rhombohedral Sb8Te9 in R-3m, No. 166, -1% [11-20] uniaxial strain by PET-MAD-S 1.6+D3(BJ) (machine-learned potential) => volume 32.3 Å³/atom; vs experiment: unstrained Sb8Te9 (R-3m): volume = 31.85 Å³/atom (293 K, diffraction)
CuPt-ordered Ga0.5Al0.5As, (0001)-plane biaxial strain: +2% by GFN1-xTB (tight binding) => volume 23.5 Å³/atom
orthorhombic ordered Sc0.8In0.2N in Immm, No. 71, (010)-plane biaxial strain: -1.6% by DFT-PBE => volume 11.5 Å³/atom
TiWO5 in I4mm by SevenNet-0+D3(BJ) (machine-learned potential) => volume 17.7 Å³/atom
Ca2SSe in P-6m2 by PBE+SOC => volume 30.3 Å³/atom
tetragonal Y6AlC2Pb in P4/mmm, No. 123 by WC => volume 22.7 Å³/atom
orthorhombic Gd2Ru2In3 in Pnma, No. 62 by PBE+U => volume 22.4 Å³/atom
Fe2PtNi in Pmmm by EAM (force field) => volume 11.8 Å³/atom